wurtzite boron arsenide (P6_3mc, no. 186) (+2.4% (0001) biaxial strain) was studied in DFT (PBEsol) (remark: without LO-TO splitting), where its maximum zone-center phonon frequency (no LO-TO splitting) equals 686 cm-1. Experimentally, unstrained BAs (zinc blende, F-43m) has a highest zone-centre phonon of 698 cm⁻¹ (single crystal, 294 K, Raman spectroscopy).
L12 Pd3Au was studied in EAM (force field), where its V/N equals 15.3 Å³ per atom.